DFT results

crystal, space group, system, method, remark, result, experimental value
PtSn2SSe5, -, "isolated sheet, +4.5% in-plane biaxial strain", r2SCAN, doubtful, electron affinity χ 4.9 eV, -
double perovskite MoFeCa2O6, -, -, PBEsol, doubtful, unit-cell parameter a 5.293 angstrom; lattice parameter b 5.376 angstrom; c-axis length 9.177 angstrom; crystallographic density Dx 5.089 g/cm3; mean nearest-neighbour (NN) spacing 2.002 angstrom; angle β between the conventional lattice vectors a and c 125.0 °, "b = 5.522 Å (295 K, powder diffraction, on the paper's own axes)"
tetragonal tungsten trioxide, "P4/nmm, No. 129", "(001) plane strained biaxially by +1.6%, remaining dimensions unchanged", HSE06@PBE, -, theoretical lowest direct bandgap 2.181 eV, "unstrained WO3 (P21/c): smallest direct gap 3.5 eV (direct optical gap, photoelectrochemical)"
δ-hafnium nitride, -, -, BLYP, -, volume per atom 12 Å^3/atom, volume 11.53 Å³/atom (diffraction)
Ge2BiSb3Te8, Pm, -, r2SCAN, -, unit-cell parameter a 7.375 angstrom; lattice parameter b 4.299 angstrom; c-axis length 14.25 angstrom; crystallographic density Dx 6.515 g/cm3; mean nearest-neighbour (NN) spacing 2.881 angstrom; angle β between the conventional lattice vectors a and c 101.0 °, -
Al8Te4Se3S, "P3m1, No. 156", lattice parameters set to Ga8Te4Se3S values, r2SCAN+D3(BJ), -, theoretical energy gap 1.1 eV, -
Ge2Si3, R-3m, -, PBEsol, -, theoretical lowest direct bandgap 0.700 eV, -
Ni2Sr3O5, "Immm, No. 71", -, PET-OMat-S (machine-learned potential), without LO-TO splitting, highest phonon wavenumber at q = 0 (without LO–TO splitting) 546 cm⁻¹, -
Hf3ZrO8, P-4m2, -2.4% biaxial strain in the (001) plane, LDA, -, reciprocal of the direction-averaged inverse hole effective mass 1.041 m_0; strain-induced change in total energy 25.24 meV/atom; ⟨σ∥⟩ (tension positive) -16.41 GPa, -
A7 antimony, -, -1% [11-20] uniaxial strain, PBEsol, doubtful, D(E) averaged from about 0.2 eV below to about 0.2 eV above EF 0.094 states/eV per atom, -
Zr4Cr3N7, C2/m, "-3% uniaxial strain along [100], other dimensions held", PBEsol, -, mean nearest-neighbour (NN) spacing 2.074 angstrom; smallest first-neighbour distance of zirconium 2.151 angstrom; maximum distance from Zr to its first-shell neighbors 2.275 angstrom, -
InSc2Y3N6, "Cm, No. 8", [100]–[010] shear strain: +1.5%, PBEsol, -, theoretical energy gap 0.6 eV, -
BaPbAl4Te8, P422, +3% biaxial strain in the (001) plane, PBE, -, theoretical energy gap 1.5 eV, -
Ti2ScKO6, "I-42m, No. 121", -, PBEsol, -, enthalpy of formation -3.0 eV atom⁻¹, -
Pt2VSi, P21/m, -, PBEsol, -, crystallographic density Dx 13.52 g/cm3; mean nearest-neighbour (NN) spacing 2.447 angstrom; unit-cell parameter a 4.883 angstrom; lattice parameter b 4.399 angstrom; c-axis length 5.433 angstrom; angle β between the conventional lattice vectors a and c 99.11 °, -
L12 TaCo3, Pm-3m, -1.5% biaxial strain in the (111) plane, PBEsol, -, volume per atom 11 Å^3/atom, unstrained TaCo3 (Pm-3m): volume 12.36 Å³/atom (diffraction)
MoWSi4, "C2/m, No. 12", [001]–[010] shear strain: +1.5%, PET-OMAD-S (machine-learned potential), -, strain-induced change in total energy 1.723 meV/atom; shear stress σs 2.728 GPa, -
TaVO5, I4mm, -, r2SCAN, -, theoretical energy gap 0.4 eV, -
WNbO4, "Pmn2_1, No. 31", -, r2SCAN, -, maximum distance from O to its first-shell neighbors 2.076 angstrom, -
Cr2Fe2Ni, Fmm2, -, MEAM (force field), -, softest optical mode frequency at q = 0 (negative if unstable) 70.82 cm⁻¹, -
W2Zr2C3, "R3m, No. 160", -0.5% equibiaxial strain in (0001), PBEsol, -, theoretical energy gap 0.0 eV, -
PbAs2O6, "P-31m, No. 162", at 7.5 gigapascals, HSE06, -, theoretical energy gap 3.7 eV, -
rhombohedral Sn2K2O3, -, -, PBE, -, reciprocal of the direction-averaged inverse hole effective mass 0.234 m_0, -
NbGaK8O8, "C2/m, No. 12", -, SevenNet-l3i5 (machine-learned potential), -, volume per atom 21 Å^3/atom, -